Compound & Symmetry & experiment & Method & Result \\
\hline
As$_{6}$BGa$_{5}$ & P3m1 & - & GGA-PBEsol & c$_{44}$ 40.20 GPa; ν$_{H}$ 0.260; estimated Vickers hardness (empirical correlation) 6.598 GPa; longitudinal sound speed in the polycrystalline material 5.081 km/s; polycrystalline shear wave velocity 2.896 km/s; Debye temperature from elastic constants 344.7 K \\
CsCl-type RuTi & - & - & GGA-PBEsol & c$_{44}$ 94.10 GPa \\
Zn2AsBr & R-3m & - & GGA-PBE & c$_{44}$ 9.48 GPa \\
cubic NZr & - & C44 = 138 GPa (295 K, neutron scattering) & GGA-PBEsol & c$_{44}$ 124.6 GPa \\